Simulation summary

| formula | symmetry | functional | result | observed |
|---|---|---|---|---|
| rhombohedral CsMoI4 | No. 160 | r²SCAN+rVV10 | crystal density 4.75 g cm⁻³; E_coh 2.92 eV atom⁻¹ | - |
| orthorhombic Cs3TaSnAs4 | No. 36 | r²SCAN | crystal density 4.57 g cm⁻³; ΔE vs. competing phases 54 meV/atom; E_coh 3.29 eV atom⁻¹ | - |
| tetragonal SrRh2P2 | No. 139 | r²SCAN | formation enthalpy -1.05 eV atom⁻¹ | - |
| triclinic CsTlSn2Se6 | No. 1 | HSE | theoretical E_g 1.94 eV | - |
| tetragonal KHg2In2 | No. 139 | r²SCAN | mean atomic volume 28.9 Å3/atom | - |
| cubic Fe9Ir7 | No. 221 | GGA-PBE | largest atom-resolved magnetic moment 2.97 μ_B; saturation magnetization 0.07 T; magnitude of the spin polarisation P at the Fermi energy 25 %; magnetic energy difference ΔE = E_other − E_FM (lowest-energy other order) -96 meV per magnetic atom | - |
| Mg2Co3Zn | P63/mmc | r²SCAN | formation enthalpy -0.04 eV atom⁻¹ | - |
| SrAu2S2 | I41/amd | HSE06, on r²SCAN+rVV10's cells | volume deformation potential a_V of the HSE06 gap 5.24 eV; dE_g/dP (HSE06) -121.0 meV per GPa | - |
| monoclinic RbNa3Pt2C4 | No. 6 | r²SCAN+rVV10 | magnetic moment per atom 0.00 μ_B/atom | - |
| hexagonal BaCuSb | No. 194 | GGA-PBEsol | magnetic moment per atom 0.00 μ_B/atom | - |
| orthorhombic Ag2PdO2 | No. 71 | HSE | mean atomic volume 14.0 Å3/atom | volume 13.56 Å³/atom (diffraction) |
| orthorhombic BeThN | No. 63 | r²SCAN | crystal density 9.33 g cm⁻³; ΔE vs. competing phases 22 meV/atom; DOS(E_F) 0.336 per eV per atom | - |
| tetragonal TiTaOs2 | No. 123 | GGA-PBE | formation enthalpy -0.48 eV atom⁻¹ | - |
| Lu2GaAlO6 | P21/c | HSE | formation enthalpy -3.11 eV atom⁻¹ | - |
| rhombohedral ZnGaTiN3 | No. 160 | r²SCAN | crystal density 5.73 g cm⁻³; ΔE vs. competing phases 54 meV/atom; E_coh 4.77 eV atom⁻¹ | - |
| cubic Cs2PtHg | No. 225 | HSE | theoretical direct band gap 1.01 eV | - |
| triclinic Li3NiCr2O6 | No. 2 | r²SCAN+U | mean atomic volume 8.6 Å3/atom | - |
| monoclinic K2MgSiS4 | No. 4 | r²SCAN+rVV10 | theoretical E_g 4.17 eV | - |
| tetragonal Ba2MgZnGe2 | No. 115 | r²SCAN | magnetic moment per atom 0.00 μ_B/atom | - |
| U2CoOs | C2 | r²SCAN | shear modulus of elasticity 50 GPa; tensile modulus 136 GPa | - |
| hexagonal ScNi2H6 | No. 191 | r²SCAN, harmonic | lowest Γ-point optical phonon frequency (r2SCAN, negative if imaginary) -54 cm-1; r2SCAN maximum zone-center phonon frequency without the nonanalytic correction 1534 cm-1; lowest cell-doubling phonon frequency (r2SCAN, negative if imaginary) -181 cm-1; phonon ω_min (r2SCAN, negative if imaginary, else 0) -181 cm-1; upper limit of the r2SCAN phonon spectrum 1557 cm-1 | - |
| monoclinic CsTlHfO3 | No. 11 | HSE | mean atomic volume 24.0 Å3/atom | - |
| monoclinic KNaAu2Se2 | No. 11 | r²SCAN+rVV10 | formation enthalpy -0.73 eV atom⁻¹ | - |
| trigonal K4Nb4V2O17 | No. 156 | r²SCAN | formation enthalpy -2.67 eV atom⁻¹ | - |
| triclinic MnFeO3 | No. 1 | r²SCAN | crystal density 5.29 g cm⁻³; ΔE vs. competing phases 30 meV/atom; E_coh 5.13 eV atom⁻¹ | MnFeO3 (bixbyite, Ia-3): density 5.032 g/cm³ (X-ray) |
| rhombohedral CsFe2O3Cl | No. 160 | GGA-PBE | formation enthalpy -1.17 eV atom⁻¹ | - |
| monoclinic Cs2TaSbO6 | No. 12 | r²SCAN | mean atomic volume 17.8 Å3/atom | - |
| hexagonal LiSiB | No. 186 | r²SCAN | compression modulus 119 GPa | - |
| LiFeF4 | C2 | r²SCAN | crystal density 3.71 g cm⁻³; ΔE vs. competing phases 14 meV/atom; E_coh 4.42 eV atom⁻¹ | - |
| triclinic ordered PtBr0.5Cl1.5 | No. 1 | r²SCAN+D4 | magnetic moment per atom 0.00 μ_B/atom | - |
| tetragonal Sr3NiFeO7 | No. 107 | r²SCAN | crystal density 5.62 g cm⁻³; ΔE vs. competing phases 41 meV/atom; E_coh 5.13 eV atom⁻¹; DOS(E_F) 0.09 per eV per atom | - |
| triclinic BeB3O5F | No. 1 | GGA-PBE | crystal density 2.86 g cm⁻³; ΔE vs. competing phases 44 meV/atom; E_coh 6.44 eV atom⁻¹ | - |